| formula | symmetry | case | method | remark | result | experiment |
|---|---|---|---|---|---|---|
| alpha-Bi₂O₂(SeO₃) | - | - | HSEsol | - | volume per atom 15.7 A^3/atom | volume = 15.91 Å³/atom (293 K, diffraction) |
| NaYbP2S6 | P-1 | - | PBEsol | - | site-resolved spin magnetic moment of Yb 0.54 μB | - |
| hexagonal Sc₅Ge₃ | P6₃/mcm | - | AM05 | - | volume per atom 19.6 A^3/atom | - |
| wolframite-type MgWO4 | P2/c | - | vdW-DF-cx | - | formation energy per atom -2.54 eV/atom | formation enthalpy = -345.2 kcal/mol, or -2.495 eV/atom (298 K) |
| RbAuCl4 | C2/c | on the r2SCAN+rVV10 structure | HSE06 | - | computed direct gap Eg^dir 3.19 eV | - |
| monoclinic calcium gadolinium oxoborate | Cm | - | LAK | - | lattice parameter a 8.112 angstrom; length of lattice vector b 16.081 angstrom; lattice parameter c 3.571 angstrom; β angle 101.32 degrees | a = 8.105, b = 16.032, c = 3.56 Å (295 K, powder XRD, on the paper's own axes) |
| calomel (mercury monochloride) | - | - | B3LYP | - | volume per atom 33.5 A^3/atom | volume = 27.35 Å³/atom (diffraction) |
| inverse spinel ferrous orthotitanate | Imma | - | rev-vdW-DF2 | - | net spin moment 0.03 μ_B/atom | Fe2TiO4 (spinel, Fd-3m): saturation moment per atom = 0.0514 μB |
| Ta₂AlC MAX phase | - | - | PBE+D3 | - | c33 350 GPa; c44 166 GPa; c66 118 GPa | - |
| Mn3O4 | I41/amd | - | optB86b-vdW | - | volume per atom 11.0 A^3/atom | volume = 11.21 Å³/atom (diffraction) |
| tetragonal calcium wolframate | I4₁/a | - | RPBE | - | formation energy per atom -2.52 eV/atom | formation enthalpy = -1624 kJ/mol (298 K) |
| orthorhombic CsTbCdSe₃ | Cmcm | - | SCAN | - | lattice parameter a 4.264 angstrom; length of lattice vector b 16.072 angstrom; lattice parameter c 11.127 angstrom | a = 4.261, b = 15.832, c = 11.11 Å (153 K, diffraction, on the paper's own axes) |
| NiO | Fm-3m | - | rev-vdW-DF2 | without LO-TO splitting | highest-frequency Γ mode without LO–TO splitting 353 cm⁻¹ | highest zone-centre phonon = 399 cm⁻¹ (at room temperature, by infrared reflectivity, on a single crystal) |
| triclinic Hg₇InS₆Cl₅ | P-1 | - | rVV10 | - | lattice parameter a 7.536 angstrom; length of lattice vector b 10.485 angstrom; lattice parameter c 13.944 angstrom; lattice angle α 108.75 degrees; β angle 104.90 degrees; angle between the a and b axes 93.75 degrees | - |
| trigonal palladium thiophosphate | P-3m1 | after r2SCAN+rVV10 structural relaxation | r2SCAN+DMFT at 600 K with a fixed double counting, paramagnetic | - | computed Eg 1.90 eV | optical gap = 2.2 eV (trigonal, approximate) |
| calcite-type iron(II) carbonate | - | - | BEEF-vdW | - | K0 96 GPa | bulk modulus = 123.7 GPa (siderite, adiabatic) |
| α-iron tetraphosphide | - | with r2SCAN cell and atomic positions | PBEsol with ACBN0's U's | - | computed Eg 1.55 eV | band gap = 0.32 eV (monoclinic, 300 K, thermal gap, twice the resistivity activation energy, resistivity vs temperature) |
| PbBrF | P4/nmm | - | HSE06, corrected for spin-orbit coupling | - | computed direct gap Eg^dir 3.27 eV | - |
| monoclinic GdCd₄O(BO₃)₃ | Cm | - | LAK | - | net spin moment 0.39 μ_B/atom | - |
| L12 YPt₃ | - | - | LDA | - | lattice parameter a 4.033 angstrom | a = 4.076 Å (diffraction) |
| cubic europous fluoride | - | - | AM05 | - | volume per atom 16.2 A^3/atom | volume = 16.23 Å³/atom (diffraction) |
| K2Mg(CO3)2 | R-3m | - | PBE+D3 | - | polycrystalline shear modulus G 26.9 GPa; E_iso 70.2 GPa; isotropic Poisson's ratio 0.303; c11 166 GPa; c12 53.2 GPa; c13 27.7 GPa | - |
| α-anhydrous sodium tetraborate | P-1 | - | r2SCAN+rVV10 | - | energy required to separate the solid into free neutral atoms 6.20 eV/atom | - |
| cubic potassium metatantalate | Pm-3m | - | PBE0 | - | computed Eg 4.33 eV | band gap = 3.5 eV (powder, diffuse reflectance) |
| SmPd2Al3 | P6/mmm | - | PBE0 | - | volume per atom 17.8 A^3/atom | volume = 17.76 Å³/atom (diffraction) |
| cubic columbium carbide | - | - | RPBE | - | c33 634 GPa; c44 167 GPa; c66 167 GPa | C44 = 150 GPa (rock salt, single crystal) |
| wurtzite cadmium monosulfide | P6₃mc | - | HSE06+D3 | - | K0 66 GPa | bulk modulus = 59 GPa (hexagonal, 293 K, polycrystal average from single-crystal data) |
| CaCu5-type lanthanum pentanickel | - | - | AM05 | - | volume per atom 13.6 A^3/atom | volume = 14.46 Å³/atom (diffraction) |
| beta-strontium carbodiimide | R-3m | - | B3LYP | - | volume per atom 17.6 A^3/atom | volume = 17.12 Å³/atom (293 K, diffraction) |
| clinopyroxene CaFeSi₂O₆ | - | - | r2SCAN+D4 | - | volume per atom 11.1 A^3/atom | volume = 11.23 Å³/atom (100 K, diffraction) |
| triclinic Na₂Be₄(B₂O₅)(BO₃)₂ | P1 | with r2SCAN cell and atomic positions | G₀W₀@r2SCAN | - | computed direct gap Eg^dir 8.56 eV | - |
| L12 FePt₃ | - | - | revTPSS | - | lattice parameter a 3.856 angstrom | a = 3.88 Å (L1_2) |